Computed values

At the DFT-r2SCAN level, Ca3Al2N4 [C2/c] shows a volume of 13 Å³ per atom. As measured, Ca3Al2N4 (C2/c) has a volume of 13.42 Å³/atom (293 K, diffraction).
At the DFT-PBE level, Cs5MnSe4 [I-4] shows a density of 3.92 g/cm³, an energy above competing phases of 81 meV/atom, a cohesive energy of 2.73 eV/atom and a states at Fermi level of 0.92 per eV per atom.
At the DFT-r2SCAN level, CsRbFe2O4 [I-4] shows a volume of 18 Å³ per atom.
At the r²SCAN+rVV10 level, tetragonal silver gallium sulfide shows a density of 4.73 g/cm³, an energy above competing phases of -61 meV/atom and a cohesive energy of 3.71 eV/atom. In the lab, it shows a density of 4.72 g/cm³ (chalcopyrite, X-ray).
At the r²SCAN linear response level, copper iron selenide (CuFeSe2) [I-42d] shows a magnon bandwidth by linear response of 136 meV, a Curie-Weiss temperature by linear response of -1020 K and a magnon speed by linear response of 56.6 km/s.
According to DFT-HSE06, PbBeGeO4 [Cm] has a theoretical least direct gap of 5.23 eV.
According to r²SCAN+rVV10, WSe6ICl6 [P-1] has a density of 4.28 g/cm³, an energy above competing phases of 10 meV/atom and a cohesive energy of 2.97 eV/atom.
At the HSEsol level, LiNbI2Br4 [C2/m] shows a magnetic moment of 0.0 μB per atom.
At the DFT-r2SCAN level, Ti3Re3Si2B [P3] shows a density of 10.50 g/cm³, an energy above competing phases of 76 meV/atom, a cohesive energy of 6.51 eV/atom and a states at Fermi level of 0.50 per eV per atom.
According to DFT-r2SCAN, Mn7ThO12 [Pm] has a magnetic moment of 0.5 μB per atom.
At the DFT-r2SCAN level, chalcopyrite InAlAs2 [I-42d] shows a theoretical band gap of 1.3 eV.
According to DFT-PBE, Fe2P-type titanium dioxide has a density of 5.19 g/cm³, an energy above competing phases of 340 meV/atom and a cohesive energy of 6.56 eV/atom. In experiments on TiO2 (phase not stated), the cohesive energy is 1916 kJ/mol (atomization enthalpy from thermochemical formation enthalpies). In experiments on TiO2 (rutile, P42/mnm), the density is 4.2 g/cm³ (293 K).
At the DFT-r2SCAN level, CrFe2Ni [P4/mmm] shows a magnetic moment of 0.5 μB per atom.
According to r²SCAN+rVV10, Y3BiO4I4 [P4mm] has a magnetic moment of 0.0 μB per atom.
According to DFT-r2SCAN, LiGdCuI5 [I-4] has a largest atomic moment of 7.01 μB, a magnetisation of 0.00 T and a lead of parallel spins over the best other order of -2 meV per magnetic atom.
At the r²SCAN0 level, inverse perovskite lithium barium fluoride shows a formation energy of -3.9 eV per atom.
According to DFT-PBE, LaRhSi [P213] has a formation energy of -1.0 eV per atom.
At the DFT-r2SCAN level, Ca2MnTcO6 [P21/c] shows a magnetic moment of 0.0 μB per atom.
According to HSE06+D3, PtBr2 [C2/m] has a magnetic moment of 0.0 μB per atom.
At the DFT-HSE06 level, Zn2SiS4 [Fd-3m] shows a volume of 18 Å³ per atom.
At the DFT-r2SCAN level, LuZnAlGe2 [P3m1] shows a magnetic moment of 0.0 μB per atom.
According to DFT-r2SCAN, V3Ni20B6 [Fm-3m] has a density of 8.31 g/cm³, an energy above competing phases of -13 meV/atom, a cohesive energy of 5.28 eV/atom and a states at Fermi level of 0.72 per eV per atom.
At the DFT-r2SCAN level, U2AsN2 [P-3m1] shows a largest atomic moment of 1.31 μB, a magnetisation of 0.40 T, a size of the spin polarisation at Fermi level of 100 % and a lead of parallel spins over the best other order of 19 meV per magnetic atom. Experiment gives it an ordered moment of 1.3 μB (for U, 4.2 K).
According to DFT-PBEsol, Sr3PCl3 [Pm-3m] has a change of the gap with temperature near 300 K at a fixed lattice of -0.243 meV/K, an electronic permittivity in PBEsol of 4.3, a static permittivity in PBEsol of 10.2 and a mean energy of the polar phonons in PBEsol of 29 meV.